DFT results

tetragonal WInAl2 in I4/mmm by r2SCAN => mean density of states in a window of roughly ±0.2 eV centred on EF 0.737 states/eV per atom, Fermi-surface average of vF 2.713 10⁵ m/s
triclinic N4I3BrCl4 in P-1 by rVV10 => polycrystalline shear modulus in the Voigt-Reuss-Hill approximation 4.48 GPa, Young's modulus E in the Hill approximation 11.43 GPa, highest zone-center phonon frequency of the computed cell 2298 1/cm, enthalpy of mixing ΔH_mix from the P-1 end members NBrCl and NICl 2.398 meV/atom, Hill-averaged Poisson ratio 0.278
rhombohedral Mg3Zn2Se5 in R-3m by r2SCAN+D3(BJ)-ATM => ΔEf -1.09 eV atom⁻¹
cubic SrLaAgIn in F-43m by WC => ΔEf -0.36 eV atom⁻¹
tetragonal SrPd2SiSb in I4mm by LDA => mean density of states in a window of roughly ±0.2 eV centred on EF 0.489 states/eV per atom
W8Hg in I4/mmm by mTASK => mean density of states in a window of roughly ±0.2 eV centred on EF 0.624 states/eV per atom
monoclinic SrGeSb2O8 in C2/m by r2SCAN+D3(BJ)-ATM (remark: doubtful) => hole effective mass (harmonic mean over directions) 2.312 m₀
rhombohedral AuInPd in R-3m by PBEsol => mean density of states in a window of roughly ±0.2 eV centred on EF 0.353 states/eV per atom
orthorhombic Cd3Se2Te in Imm2 by HSE03 => calculated bandgap 1.15 eV
rhombohedral Ba4MgSe5 in R-3m by r2SCAN => calculated lowest direct bandgap 2.635 eV
VRuIrGa in F-43m by HSE06 => calculated bandgap 0.00 eV
rhombohedral Sc4S in R-3m by HSEsol => calculated bandgap 0.00 eV
Cu2Sb-type MnAlGe in P4/nmm, uniaxially strained by +1% along [001] by AM05 => calculated bandgap 0.00 eV; vs experiment: unstrained MnAlGe (P4/nmm): band gap 0 eV (metallic, no gap)
tetragonal Zr2AgAl in P4/mmm, uniaxially strained by +1% along [110] by MS-B86bl => cell volume per atom 19.5 Å³/atom
rhombohedral La6BiAsO12 in R-3 by r2SCAN (remark: doubtful: the cell and its end members may not have kept one structure) => enthalpy of mixing ΔH_mix from the R-3 end members La3BiO6 and La3AsO6 -18.67 meV/atom
trigonal SrMgCu2Ge2 in P-3m1, using the SrMgZn2Ge2 cell parameters by MS0 => mean density of states in a window of roughly ±0.2 eV centred on EF 0.471 states/eV per atom
hexagonal PbZnSSe in P63mc, under 2 GPa pressure by LDA => minimum optical phonon frequency ω_min at the Γ point (imaginary modes negative) 20.94 1/cm
monoclinic Mg2CdTeSe2 in Cc by revTPSS (remark: doubtful: it includes the strain energy of another functional's geometry) => enthalpy of mixing ΔH_mix from the Cc end members Mg2CdTe3 and Mg2CdSe3 13.81 meV/atom
orthorhombic SiSnGe2O8 in Imm2 by PBEsol => bulk modulus K 229 GPa
monoclinic C2HgN2S2 in C2/m, under 1 GPa pressure by HSE06+D3 => calculated bandgap 3.46 eV
FrRbKH3 in C2/m by r2SCAN (remark: doubtful) => electron effective mass m* 0.45 m₀
cubic Zr4CP3 in Pm-3m by r2SCAN (remark: doubtful: the cell and its end members may not have kept one structure) => enthalpy of mixing ΔH_mix from the Fm-3m end members ZrC and ZrP 172.6 meV/atom
orthorhombic MgIn2 in Cmmm by SevenNet-0 (machine-learned potential) => ΔEf -0.05 eV atom⁻¹
tetragonal ZrNbSi2As2 in P4mm, using the TiNbSi2As2 cell parameters by r2SCAN => mean density of states in a window of roughly ±0.2 eV centred on EF 0.250 states/eV per atom, Drude plasma energy ħω_p averaged over directions 3.920 eV, ab-plane unscreened plasma frequency 4.491 eV, ωp ∥ c 2.399 eV, directionally averaged resistivity–mean free path product 19.58 10⁻¹⁶ Ω m², ρλ figure of merit for basal-plane transport 15.14 10⁻¹⁶ Ω m²